LDA predicts that Cd3 Cu3 P4 (P$\bar{4}$2m) (pressure: 4 GPa) (remark: doubtful) has an electronic DOS in a window of about ±0.2 eV centered on the Fermi energy of 0.446 states/eV per atom. r2SCAN gives an isolated sheet of Se4 Sn1 Zr1 (at the lattice parameters of ZrSnS$_{4}$) an electronic DOS in a window of about ±0.2 eV centered on the Fermi energy of 0.138 states/eV per atom. PBEsol gives Al3 Ru1 Ti4 (Im$\bar{3}$m) an electronic DOS in a window of about ±0.2 eV centered on the Fermi energy of 1.204 states/eV per atom, a near-E$_{F}$ spin polarization of 7.94 % and a largest local spin magnetic moment μ$_{spin}$ of 0.246 μ_B. PBEsol gives Al4 As1 N2 P1 (P$\bar{4}$2m) an electronic DOS in a window of about ±0.2 eV centered on the Fermi energy of 0.163 states/eV per atom, a modulus of rigidity (Hill average) of 47.35 GPa, an E$_{Hill}$ of 125.4 GPa, an elastic stiffness coefficient c$_{11}$ of 183.6 GPa, an elastic stiffness coefficient c$_{12}$ of 74.21 GPa and an elastic stiffness coefficient c$_{13}$ of 99.48 GPa. r2SCAN predicts that CsCl-type AgLa (Pm-3m) has an electronic DOS in a window of about ±0.2 eV centered on the Fermi energy of 0.845 states/eV per atom and a mean magnitude of the group velocity on the Fermi surface of 5.324 10⁵ m/s. RPBE gives LaScFe4 (F-43m) (+3% uniaxial strain along [001]) an electronic DOS in a window of about ±0.2 eV centered on the Fermi energy of 0.949 states/eV per atom, a near-E$_{F}$ spin polarization of -45.93 % and a largest local spin magnetic moment μ$_{spin}$ of 2.137 μ_B. r2SCAN predicts that Nb1 P1 (P$\bar{6}$m2) has an electronic DOS in a window of about ±0.2 eV centered on the Fermi energy of 0.227 states/eV per atom, a modulus of rigidity (Hill average) of 118.7 GPa, an E$_{Hill}$ of 295.2 GPa, an elastic stiffness coefficient c$_{11}$ of 276.8 GPa, an elastic stiffness coefficient c$_{12}$ of 113.4 GPa and an elastic stiffness coefficient c$_{13}$ of 145.0 GPa. PBE gives C5 Nb1 Ta2 Ti2 (C2/m) (+2.25% biaxial strain in (100), no Poisson relaxation) an electronic DOS in a window of about ±0.2 eV centered on the Fermi energy of 0.349 states/eV per atom, an energy relative to the unstrained structure of 21.87 meV per atom and a mean in-plane normal stress in the tension-positive convention of 14.30 GPa. WC predicts that Mn2 Sb2 Yb1 (P$\bar{3}$m1) (remark: doubtful: the average over energy may be far from the value at the Fermi level itself, and can even change the other way) has an electronic DOS in a window of about ±0.2 eV centered on the Fermi energy of 0.953 states/eV per atom. PBE predicts that Ag1 Cu3 Pt1 (R3m) (+3.6% biaxial strain in (11$\bar{2}$0), no Poisson relaxation) has an electronic DOS in a window of about ±0.2 eV centered on the Fermi energy of 0.353 states/eV per atom, an energy relative to the unstrained structure of 31.88 meV per atom and a mean in-plane normal stress in the tension-positive convention of 9.373 GPa. rVV10+U gives Bi1 Fe2 La1 O6 (R3) (NSP calculation) an electronic DOS in a window of about ±0.2 eV centered on the Fermi energy of 0.790 states/eV per atom. Measurements on Co1 Fe1 (Pm-3m) find an ordered moment of 3.05 μB (ordered CsCl type, for Fe, approximate). rSCAN predicts that Co1 Fe1 (Pm$\bar{3}$m) has an electronic DOS in a window of about ±0.2 eV centered on the Fermi energy of 0.378 states/eV per atom, a mean magnitude of the group velocity on the Fermi surface of 5.559 10⁵ m/s, a near-E$_{F}$ spin polarization of -26.53 % and a largest local spin magnetic moment μ$_{spin}$ of 3.042 μ_B. r²SCAN+rVV10 gives O1 Te1 Ti1 (P3m1) an electronic DOS in a window of about ±0.2 eV centered on the Fermi energy of 0.466 states/eV per atom and a mean magnitude of the group velocity on the Fermi surface of 1.845 10⁵ m/s. In experiments on unstrained Fe2 O3 (α, corundum, R-3c), the ordered moment is 5 μB (for Fe, approximate, neutron diffraction). r2SCAN gives Fe2 O3 (R$\bar{3}$c) (biaxial ε$_{∥}$ = -3%, (0001) plane) an electronic DOS in a window of about ±0.2 eV centered on the Fermi energy of 0.308 states/eV per atom, a near-E$_{F}$ spin polarization of -99.99 % and a largest local spin magnetic moment μ$_{spin}$ of 0.956 μ_B. LDA (VWN) predicts that Al1 As2 Ga3 N2 (P3m1) has an electronic DOS in a window of about ±0.2 eV centered on the Fermi energy of 0.128 states/eV per atom. revPBE predicts that Si2 Ta1 Ti1 (P$\bar{6}$m2) (uniaxial strain ∥ [001]: +2.4%) has an electronic DOS in a window of about ±0.2 eV centered on the Fermi energy of 0.463 states/eV per atom and a mean magnitude of the group velocity on the Fermi surface of 5.998 10⁵ m/s. In the lab, CoPb2TeO6 (P21/c) shows an ordered moment of 2.43 μB (for Co, at 5 K, by neutron diffraction, on a powder). PBEsol gives cubic double perovskite CoPb$_{2}$TeO$_{6}$ (remark: not the ground state) an electronic DOS in a window of about ±0.2 eV centered on the Fermi energy of 0.663 states/eV per atom, a near-E$_{F}$ spin polarization of -98.99 % and a largest local spin magnetic moment μ$_{spin}$ of 2.508 μ_B. PBEsol gives As1 Cl1 Li2 (P$\bar{6}$m2) (pressure: 2 GPa) (remark: doubtful) an electronic DOS in a window of about ±0.2 eV centered on the Fermi energy of 0.089 states/eV per atom. PBE+D3(BJ) predicts that Hf1 Si1 Te1 (P4/nmm) (uniaxial strain ∥ [110]: +3%) (remark: doubtful) has an electronic DOS in a window of about ±0.2 eV centered on the Fermi energy of 0.127 states/eV per atom. PBEsol gives Ca1 O6 Pb1 Ta2 (I$\bar{4}$2m) an electronic DOS in a window of about ±0.2 eV centered on the Fermi energy of 0.331 states/eV per atom. WC predicts that CdInNH2 (P-6m2) has an electronic DOS in a window of about ±0.2 eV centered on the Fermi energy of 0.321 states/eV per atom. AM05 predicts that Cd1 Pb1 Sb2 (P$\bar{4}$m2) (pressure: 2 GPa) (remark: doubtful) has an electronic DOS in a window of about ±0.2 eV centered on the Fermi energy of 0.165 states/eV per atom. LAK predicts that Al9 Ni1 (P$\bar{6}$m2) has an electronic DOS in a window of about ±0.2 eV centered on the Fermi energy of 0.362 states/eV per atom. PBEsol gives HfMoCN (P3m1) (-3.6% biaxial strain in the (0001) plane) an electronic DOS in a window of about ±0.2 eV centered on the Fermi energy of 0.566 states/eV per atom, a mean magnitude of the group velocity on the Fermi surface of 3.574 10⁵ m/s, an energy relative to the unstrained structure of 37.77 meV per atom and a mean in-plane normal stress in the tension-positive convention of -16.53 GPa.